{"compound": "Ti6HfAl intermetallic", "space_group": "P-6m2, #187", "method": "r2SCAN meta-GGA", "unit-cell edge length a [Å]": 5.910, "c-axis lattice parameter [Å]": 4.684, "mass density [g/cm3]": 5.776, "mean nearest-neighbour distance [Å]": 2.893, "shortest Al nearest-neighbour distance [Å]": 2.886, "largest Al–ligand distance in the first coordination shell [Å]": 2.955}
{"compound": "NbCoNiAl", "space_group": "F-43m", "system": "at 3 GPa", "method": "r2SCAN meta-GGA", "unit-cell edge length a [Å]": 5.931, "mass density [g/cm3]": 7.560, "mean nearest-neighbour distance [Å]": 2.568, "shortest Al nearest-neighbour distance [Å]": 2.568, "largest Al–ligand distance in the first coordination shell [Å]": 2.568, "change in cell volume [%]": -1.546}
{"compound": "ordered Mg0.5Zn1.5Pd", "space_group": "P6/mmm, #191", "method": "r2SCAN meta-GGA", "unit-cell edge length a [Å]": 5.083, "c-axis lattice parameter [Å]": 4.282, "mass density [g/cm3]": 7.508, "mean nearest-neighbour distance [Å]": 2.625}
{"compound": "ordered Sc0.5In0.25Al0.25N", "space_group": "P4mm, #99", "system": "(001) biaxial strain, ε = +0.75%", "method": "HSE06 hybrid DFT", "unit-cell edge length a [Å]": 3.186, "c-axis lattice parameter [Å]": 8.763, "mass density [g/cm3]": 5.372, "mean nearest-neighbour distance [Å]": 2.118, "shortest In nearest-neighbour distance [Å]": 2.167, "largest In–ligand distance in the first coordination shell [Å]": 2.296}
{"compound": "AlIn2NSb2", "space_group": "P3m1, #156", "method": "r2SCAN meta-GGA", "unit-cell edge length a [Å]": 4.168, "c-axis lattice parameter [Å]": 10.35, "mass density [g/cm3]": 5.480, "mean nearest-neighbour distance [Å]": 2.381, "shortest N nearest-neighbour distance [Å]": 1.856, "largest N–ligand distance in the first coordination shell [Å]": 1.856}
{"compound": "IrRhZnGa intermetallic", "space_group": "F-43m, #216", "method": "r2SCAN meta-GGA", "unit-cell edge length a [Å]": 5.997, "mass density [g/cm3]": 13.25, "mean nearest-neighbour distance [Å]": 2.597, "shortest Ga nearest-neighbour distance [Å]": 2.597, "largest Ga–ligand distance in the first coordination shell [Å]": 2.597}
{"compound": "ordered Sn0.25Ge0.25Si0.5O2", "space_group": "P2/m, #10", "method": "r2SCAN meta-GGA", "unit-cell edge length a [Å]": 4.378, "cell length b [Å]": 2.862, "c-axis lattice parameter [Å]": 8.814, "mass density [g/cm3]": 5.647, "mean nearest-neighbour distance [Å]": 1.819, "lattice parameter β (conventional cell) [°]": 90.89}
{"compound": "KIrSe2", "space_group": "R-3m", "method": "r2SCAN meta-GGA", "unit-cell edge length a [Å]": 3.880, "c-axis lattice parameter [Å]": 21.11, "mass density [g/cm3]": 7.046, "mean nearest-neighbour distance [Å]": 2.711}
{"compound": "ordered MgNi2As0.5P1.5", "space_group": "Amm2, #38", "method": "r2SCAN meta-GGA", "unit-cell edge length a [Å]": 5.631, "cell length b [Å]": 5.354, "c-axis lattice parameter [Å]": 9.084, "mass density [g/cm3]": 5.472, "mean nearest-neighbour distance [Å]": 2.357, "shortest As nearest-neighbour distance [Å]": 2.317}
{"compound": "ordered Al0.5In1.5SiS", "space_group": "C2, #5", "method": "HSE06 hybrid DFT", "unit-cell edge length a [Å]": 13.25, "cell length b [Å]": 5.922, "c-axis lattice parameter [Å]": 5.795, "mass density [g/cm3]": 3.971, "mean nearest-neighbour distance [Å]": 2.453, "lattice parameter β (conventional cell) [°]": 115.3}
{"compound": "hexagonal hafnium diboride", "expt.": "a = 3.141, c = 3.47 Å (ZrB2 type, hexagonal, X-ray diffraction), density 11.2 g/cm³ (ceramic, bulk density)", "method": "r2SCAN meta-GGA", "unit-cell edge length a [Å]": 3.135, "c-axis lattice parameter [Å]": 3.482, "mass density [g/cm3]": 11.21, "mean nearest-neighbour distance [Å]": 2.044, "average bond length from B to its 3 closest atoms [Å]": 1.810}
{"compound": "Zn5S3SeTe", "space_group": "R3m", "system": "+3% biaxial strain in the (10-10) plane", "method": "r2SCAN meta-GGA", "unit-cell edge length a [Å]": 3.921, "c-axis lattice parameter [Å]": 49.93, "mass density [g/cm3]": 4.605, "mean nearest-neighbour distance [Å]": 2.409, "shortest Se nearest-neighbour distance [Å]": 2.452, "largest Se–ligand distance in the first coordination shell [Å]": 2.504}
{"compound": "1T-hafnium diselenide", "expt.": "a = 3.748, c = 6.159 Å (octahedral coordination), density 7.46 g/cm³", "method": "r2SCAN+D3(BJ)", "unit-cell edge length a [Å]": 3.744, "c-axis lattice parameter [Å]": 6.199, "mass density [g/cm3]": 7.423, "mean nearest-neighbour distance [Å]": 2.662, "shortest Hf nearest-neighbour distance [Å]": 2.662, "largest Hf–ligand distance in the first coordination shell [Å]": 2.662}
{"compound": "CdRh2In intermetallic", "space_group": "Fm-3m, #225", "method": "r2SCAN meta-GGA", "unit-cell edge length a [Å]": 6.387, "mass density [g/cm3]": 11.04, "mean nearest-neighbour distance [Å]": 2.765}
{"compound": "silver rhodium tin sulfide (AgRhSnS4)", "space_group": "Imma, #74", "method": "r2SCAN meta-GGA", "unit-cell edge length a [Å]": 7.309, "cell length b [Å]": 7.469, "c-axis lattice parameter [Å]": 10.41, "mass density [g/cm3]": 5.350, "mean nearest-neighbour distance [Å]": 2.432}
{"compound": "Hf3Nb5Ru4 intermetallic", "space_group": "I4/mmm, #139", "system": "[001] axis strained uniaxially by +1%", "method": "r2SCAN meta-GGA", "unit-cell edge length a [Å]": 4.492, "c-axis lattice parameter [Å]": 20.63, "mass density [g/cm3]": 11.20, "mean nearest-neighbour distance [Å]": 2.794, "shortest Nb nearest-neighbour distance [Å]": 2.750, "largest Nb–ligand distance in the first coordination shell [Å]": 3.223}
{"compound": "palladium niobium sulfide (PdNb2S6)", "space_group": "C2/m, #12", "method": "r2SCAN+rVV10", "unit-cell edge length a [Å]": 11.88, "cell length b [Å]": 3.280, "c-axis lattice parameter [Å]": 9.975, "mass density [g/cm3]": 4.598, "mean nearest-neighbour distance [Å]": 2.402, "lattice parameter β (conventional cell) [°]": 115.8}
{"compound": "SbScSnTe4", "space_group": "R3m, #160", "system": "[0001] axis strained uniaxially by -2%", "method": "r2SCAN+rVV10", "unit-cell edge length a [Å]": 4.291, "c-axis lattice parameter [Å]": 40.89, "mass density [g/cm3]": 6.079, "mean nearest-neighbour distance [Å]": 2.974, "shortest Sc nearest-neighbour distance [Å]": 2.886, "largest Sc–ligand distance in the first coordination shell [Å]": 3.030}
{"compound": "RbCdSbCl6", "space_group": "P312", "method": "r2SCAN meta-GGA", "unit-cell edge length a [Å]": 6.901, "c-axis lattice parameter [Å]": 7.225, "mass density [g/cm3]": 2.966, "mean nearest-neighbour distance [Å]": 2.721, "average bond length from Cl to its 2 closest atoms [Å]": 2.658}
{"compound": "indium gallium antimonide (InGa2Sb3)", "space_group": "I-4m2, #119", "system": "under an applied pressure of 3 GPa", "method": "r2SCAN meta-GGA", "unit-cell edge length a [Å]": 4.356, "c-axis lattice parameter [Å]": 18.53, "mass density [g/cm3]": 5.850, "mean nearest-neighbour distance [Å]": 2.648, "shortest Ga nearest-neighbour distance [Å]": 2.625, "largest Ga–ligand distance in the first coordination shell [Å]": 2.631}
{"compound": "rubidium copper selenide (RbCu3Se2)", "space_group": "P-3m1, #164", "method": "r2SCAN meta-GGA", "unit-cell edge length a [Å]": 5.266, "mass density [g/cm3]": 4.427, "mean nearest-neighbour distance [Å]": 2.489}
{"compound": "Ba2H3I", "space_group": "P-3m1", "expt.": "a = 4.519 Å (single crystal, single-crystal X-ray diffraction)", "method": "r2SCAN meta-GGA", "unit-cell edge length a [Å]": 4.511, "c-axis lattice parameter [Å]": 8.096, "mass density [g/cm3]": 4.709, "mean nearest-neighbour distance [Å]": 2.834}
{"compound": "Ca3Pt2Au intermetallic", "space_group": "P4/mmm, #123", "method": "DFT (PBEsol)", "unit-cell edge length a [Å]": 3.464, "c-axis lattice parameter [Å]": 10.55, "mass density [g/cm3]": 9.277, "mean nearest-neighbour distance [Å]": 2.989}
{"compound": "ordered Mg0.4Cd0.6S0.8Se0.2", "space_group": "Imm2, #44", "system": "(001) biaxial strain, ε = +0.75%", "method": "r2SCAN meta-GGA", "unit-cell edge length a [Å]": 4.169, "cell length b [Å]": 4.177, "c-axis lattice parameter [Å]": 28.75, "mass density [g/cm3]": 3.935, "mean nearest-neighbour distance [Å]": 2.508, "shortest Se nearest-neighbour distance [Å]": 2.559}
{"compound": "CuAl2-type NiTa2", "expt.": "a = 6.216, c = 4.872 Å (diffraction)", "method": "r2SCAN meta-GGA", "unit-cell edge length a [Å]": 6.189, "c-axis lattice parameter [Å]": 4.842, "mass density [g/cm3]": 15.06, "mean nearest-neighbour distance [Å]": 2.556, "shortest Ta nearest-neighbour distance [Å]": 2.624, "largest Ta–ligand distance in the first coordination shell [Å]": 3.293}
{"compound": "Zr6WPt intermetallic", "space_group": "I4/mmm, #139", "system": "[110] axis strained uniaxially by -1.6%", "method": "r2SCAN meta-GGA", "unit-cell edge length a [Å]": 4.679, "c-axis lattice parameter [Å]": 15.08, "mass density [g/cm3]": 9.317, "mean nearest-neighbour distance [Å]": 2.922, "shortest Zr nearest-neighbour distance [Å]": 2.872, "largest Zr–ligand distance in the first coordination shell [Å]": 3.882}
{"compound": "Sc3NbO", "space_group": "Pm-3m", "method": "r2SCAN meta-GGA", "unit-cell edge length a [Å]": 4.426, "mass density [g/cm3]": 4.669, "mean nearest-neighbour distance [Å]": 2.396, "average bond length from Nb to its 12 closest atoms [Å]": 3.130}
{"compound": "ordered Cd0.75Zn0.25S0.75Se0.25", "space_group": "P3m1, #156", "method": "r2SCAN meta-GGA", "unit-cell edge length a [Å]": 4.102, "c-axis lattice parameter [Å]": 13.56, "mass density [g/cm3]": 4.854, "mean nearest-neighbour distance [Å]": 2.482}
{"compound": "ZrNbMo", "space_group": "P3m1", "method": "r2SCAN meta-GGA", "unit-cell edge length a [Å]": 4.570, "c-axis lattice parameter [Å]": 3.073, "mass density [g/cm3]": 8.365, "mean nearest-neighbour distance [Å]": 2.789}
{"compound": "In5Sn intermetallic", "space_group": "Cmmm, #65", "method": "r2SCAN meta-GGA", "unit-cell edge length a [Å]": 4.889, "cell length b [Å]": 14.87, "c-axis lattice parameter [Å]": 4.373, "mass density [g/cm3]": 7.240, "mean nearest-neighbour distance [Å]": 3.280}
{"compound": "ordered In1.5Al0.5S3", "space_group": "Cm, #8", "system": "under an applied pressure of 2 GPa", "method": "HSE06+D3", "unit-cell edge length a [Å]": 6.523, "cell length b [Å]": 3.725, "c-axis lattice parameter [Å]": 17.81, "mass density [g/cm3]": 4.357, "mean nearest-neighbour distance [Å]": 2.408, "shortest S nearest-neighbour distance [Å]": 2.166}
{"compound": "In4P3As", "space_group": "P3m1", "system": "+1.6% uniaxial strain along [0001]", "method": "HSE06 hybrid DFT", "unit-cell edge length a [Å]": 4.188, "c-axis lattice parameter [Å]": 14.01, "mass density [g/cm3]": 4.893, "mean nearest-neighbour distance [Å]": 2.576, "shortest P nearest-neighbour distance [Å]": 2.569, "largest P–ligand distance in the first coordination shell [Å]": 2.585}